Simulation summary

PBEsol predicts that I-site Se in a sheet of Sc$_{2}$PCl$_{2}$I (1 out of 4) has a unit-cell parameter a of 3.625 Å, a b of 7.094 Å, a height difference Δz between the highest and lowest atoms of 8.962 Å, a mean dopant-site bond length (CN = 3) of 2.633 Å and a relative change in area per atom of -3.889 %.
PBE+D3(BJ) gives Zn$_{2}$Cl$_{3}$Br (space group P3m1) a unit-cell parameter a of 3.608 Å, a c of 11.86 Å, a volumetric mass density of 3.939 g/cm3, a mean nearest-neighbour (NN) spacing of 2.501 Å and a mean bond length at the Zn site for 6-fold coordination of 2.509 Å.
PBEsol gives W-site Nb in WMoO$_{6}$ (space group P4/nmm) (1 out of 4) a unit-cell parameter a of 5.322 Å, a c of 7.961 Å, a mean dopant-site bond length (CN = 5) of 1.925 Å and a lattice volume change on a per-atom basis of 1.041 %.
PBEsol predicts that Pb substituting for Ga (next to 3 As and 1 Sb) in InGa2AsSb2 (space group P3m1) (1 in 8) has a unit-cell parameter a of 4.378 Å, a c of 10.66 Å, a mean dopant-site bond length (CN = 4) of 2.854 Å and a lattice volume change on a per-atom basis of 3.143 %.
PBE gives Zr$_{3}$Co$_{2}$Ni$_{2}$Si$_{5}$ (space group Pmm2) a unit-cell parameter a of 4.016 Å, a b of 4.027 Å and a c of 11.68 Å.
PBE predicts that MgPb$_{4}$Se$_{3}$Te$_{2}$ (space group Cm) has a unit-cell parameter a of 13.89 Å, a b of 6.338 Å, a c of 9.832 Å, a volumetric mass density of 7.289 g/cm3, a mean nearest-neighbour (NN) spacing of 2.933 Å and a conventional-cell β of 134.9 deg.
PBE gives Nb-site Zr in niobium arsenide (space group I4$_{1}$md) (x_Zr = 25%) a unit-cell parameter a of 3.504 Å, a c of 11.99 Å, a mean dopant-site bond length (CN = 6) of 2.692 Å and a lattice volume change on a per-atom basis of 3.885 %.
PBE gives AuGa (space group Pnma) a unit-cell parameter a of 6.182 Å, a b of 3.716 Å and a c of 6.453 Å. When it is measured, a = 6.267, b = 3.421, c = 6.397 Å (diffraction, on the paper's own axes).
r2SCAN gives SnSi$_{3}$ (space group P2/m) a unit-cell parameter a of 5.720 Å, a b of 4.038 Å, a c of 8.067 Å, a volumetric mass density of 3.618 g/cm3, a mean nearest-neighbour (NN) spacing of 2.418 Å and a conventional-cell β of 90.24 deg.
PBEsol predicts that zinc silicon nitride (space group R3m) has a unit-cell parameter a of 3.056 Å, a c of 15.48 Å, a volumetric mass density of 4.835 g/cm3, a mean nearest-neighbour (NN) spacing of 1.777 Å and a smallest interatomic separation of 1.653 Å.
PBE gives R8 germanium (space group R-3) a unit-cell parameter a of 10.01 Å and a c of 5.972 Å.
r2SCAN predicts that Na-site Mg in nitratine (sodium nitrate) (space group R-3c) (1 out of 8) has a unit-cell parameter a of 4.985 Å, a c of 16.27 Å, a mean dopant-site bond length (CN = 6) of 2.105 Å and a lattice volume change on a per-atom basis of -3.030 %.
PBEsol gives Cu-site Cd in Cu$_{2}$ScGaO$_{4}$ (space group P-3m1) (x_Cd = 12.5%) a unit-cell parameter a of 3.101 Å, a c of 11.56 Å, a mean dopant-site bond length (CN = 2) of 2.127 Å and a lattice volume change on a per-atom basis of 2.164 %.
PBEsol gives Fe-site Cu in FePt$_{2}$Co (space group P4/mmm) (1 out of 8) a unit-cell parameter a of 3.784 Å, a c of 3.682 Å, a mean dopant-site bond length (CN = 12) of 2.665 Å and a lattice volume change on a per-atom basis of -0.119 %.
PBE gives Re$_{2}$C (space group P6$_{3}$/mmc) a unit-cell parameter a of 2.862 Å, a c of 9.899 Å, a volumetric mass density of 18.19 g/cm3, a mean nearest-neighbour (NN) spacing of 2.168 Å and a smallest interatomic separation of 2.168 Å. In experiments on it, a = 2.842, c = 9.858 Å (powder XRD).
PBE predicts that Ga-site Si (site 1 of 2) in In$_{2}$GaAs$_{3}$ (space group P3m1) (1 out of 6) has a unit-cell parameter a of 4.274 Å, a c of 20.97 Å, a mean dopant-site bond length (CN = 4) of 2.460 Å and a lattice volume change on a per-atom basis of 0.083 %.
PBEsol predicts that Si-site Ga in PbSiGe$_{2}$ (space group P-4m2) (1 out of 8) has a unit-cell parameter a of 4.151 Å, a c of 6.029 Å, a mean dopant-site bond length (CN = 4) of 2.486 Å and a lattice volume change on a per-atom basis of 0.473 %.
PBE predicts that Sb-site Si in Al$_{5}$As$_{4}$Sb (space group I-4) (1 out of 4) has a unit-cell parameter a of 9.185 Å, a c of 5.807 Å, a mean dopant-site bond length (CN = 4) of 2.453 Å and a lattice volume change on a per-atom basis of -1.100 %.
PBEsol gives HfTiO4 (space group Pc) a unit-cell parameter a of 4.841 Å, a b of 5.268 Å, a c of 4.976 Å, a volumetric mass density of 7.630 g/cm3, a mean nearest-neighbour (NN) spacing of 1.917 Å and a conventional-cell β of 95.19 deg. Experimentally, HfTiO4 (Pbcn) has a density of 7.21 g/cm³.
PBE+D3(BJ) predicts that MoTe2 (space group P21/m) has a unit-cell parameter a of 6.337 Å, a b of 3.469 Å, a c of 13.27 Å and a conventional-cell β of 94.06 deg. When it is measured, a = 6.313, b = 3.471, c = 13.805 Å (powder XRD, on the paper's own axes).
PBEsol gives Si-site Sb in Mg$_{2}$SnSiN$_{4}$ (space group I-4) (biaxial ε$_{∥}$ = +3% on (001), doping level 1/4) a unit-cell parameter a of 4.852 Å, a c of 8.740 Å, a mean dopant-site bond length (CN = 4) of 2.035 Å and a lattice volume change on a per-atom basis of 4.045 %.
PBEsol predicts that C-site As (site 3 of 6) in TaSiC$_{2}$ (space group P3m1) (1 out of 18) has a unit-cell parameter a of 3.200 Å, a c of 16.84 Å, a mean dopant-site bond length (CN = 4) of 2.441 Å and a lattice volume change on a per-atom basis of 2.482 %.
PBE+D3(BJ) predicts that Mo-site Sb in TaMoS$_{2}$Se$_{2}$ (space group P-6m2) (1 out of 4) has a unit-cell parameter a of 3.364 Å, a c of 12.19 Å, a mean dopant-site bond length (CN = 6) of 2.687 Å and a lattice volume change on a per-atom basis of 3.538 %.
PBE predicts that ilmenite-type cobalt titanate has a unit-cell parameter a of 5.063 Å and a c of 14.00 Å. When it is measured, a = 5.066, c = 13.918 Å (ilmenite type, 298 K, X-ray diffraction).
PBE predicts that As-site Si (site 1 of 2) in titanium arsenide (space group P6$_{3}$/mmc) (1 out of 16) has a unit-cell parameter a of 3.645 Å, a c of 12.11 Å, a mean dopant-site bond length (CN = 6) of 2.504 Å and a lattice volume change on a per-atom basis of -0.326 %.
PBE gives ZrCo$_{6}$Ge$_{6}$ (space group P-31m) a unit-cell parameter a of 5.066 Å and a c of 7.771 Å.
PBEsol predicts that Ge substituting for P (next to 1 Al and 3 Ga) in Ga2AlP2Sb (space group P3m1) (1 in 8) has a unit-cell parameter a of 3.996 Å, a c of 9.980 Å, a mean dopant-site bond length (CN = 4) of 2.413 Å and a lattice volume change on a per-atom basis of 0.522 %.
PBEsol gives Cl substituting for S (site 2 of 2) in α-NaS (space group P-62m) (16.7% Cl) a unit-cell parameter a of 7.478 Å, a c of 5.497 Å, a mean dopant–nearest-neighbour distance of 2.748 Å and a lattice volume change on a per-atom basis of 1.319 %.
PBE gives N substituting for O (site 2 of 4) in BaSrTi2O6 (space group Amm2) (16.7% N) a unit-cell parameter a of 3.982 Å, a b of 8.041 Å, a c of 8.154 Å, a mean dopant-site bond length (CN = 2) of 2.000 Å and a lattice volume change on a per-atom basis of 1.134 %.
PBEsol gives zircon-type hafnium silicate a unit-cell parameter a of 6.581 Å, a c of 5.965 Å, a volumetric mass density of 6.956 g/cm3, a mean nearest-neighbour (NN) spacing of 1.711 Å and a smallest interatomic separation of 1.631 Å. Experimentally, it has a = 6.581 Å (zircon type (hafnon), synthetic) and a density of 6.976 g/cm³ (hafnon, X-ray).
PBEsol gives the point defect Al<sub>Ti</sub> in MoTiNa<sub>2</sub>O<sub>6</sub> (space group R3, #146) (1 in every 4 substituted) a unit-cell parameter a of 5.365 Å, a c of 13.22 Å, a mean dopant-site bond length (CN = 3) of 1.900 Å and a lattice volume change on a per-atom basis of -1.904 %.
PBE predicts that Zr$_{2}$RuFeSe$_{2}$ (space group R3m) has a unit-cell parameter a of 4.220 Å, a c of 20.80 Å, a volumetric mass density of 7.723 g/cm3, a mean nearest-neighbour (NN) spacing of 2.543 Å and a smallest interatomic separation of 2.502 Å.